Calculated properties

formula & symmetry & case & method & remark & result & measured \\
\hline
Ti4NbC4 & I4/m & - & r²SCAN & - & mean atomic volume 11 Å³/atom & - \\
ZnYAsO & R-3m & - & HSE & - & calculated minimum direct band gap 1.55 eV; calculated band gap including spin-orbit coupling 1.37 eV & ZnYAsO (P4/nmm): band gap 1.9 eV (optical) \\
PdCu5Se4 & P-4 & - & r²SCAN & - & magnetization M 0.0 μB per atom & - \\
Cr3Al2O12 & Pbcn & - & r²SCAN & - & magnetization M 0.0 μB per atom & - \\
KGe3P3 & Pnma & - & r2SCAN+rVV10 & - & mean atomic volume 24 Å³/atom & - \\
Nb2Mg4O9 & P-3c1 & - & HSE & - & calculated minimum direct band gap 5.28 eV & - \\
TiNb2Co2NiSi3 & P21/c & (110) surface, no spin & r²SCAN & - & E_vac − EF 4.3 eV & - \\
Ta2Ti3Hg2O13 & C2/c & - & r2SCAN+U & - & E_f -2.7 eV atom⁻¹ & - \\
Ga2Ag3O6 & C2/m & - & r²SCAN & - & E_f -0.9 eV atom⁻¹ & - \\
Ga2TaLi & P4/mmm & - & GGA-PBEsol & - & E_f -0.2 eV atom⁻¹ & - \\
InVO3 & Pnma & - & r2SCAN+U & - & E_f -2.2 eV atom⁻¹ & - \\
Zr16CoBr31 & R3m & - & r2SCAN+rVV10 & the magnetic order is undecided & maximum local moment m_max 1.72 Bohr magnetons; net magnetization 0.02 T; magnetic energy difference ΔE = E_other − EFM (lowest-energy other order) 0.0 meV per magnetic atom & - \\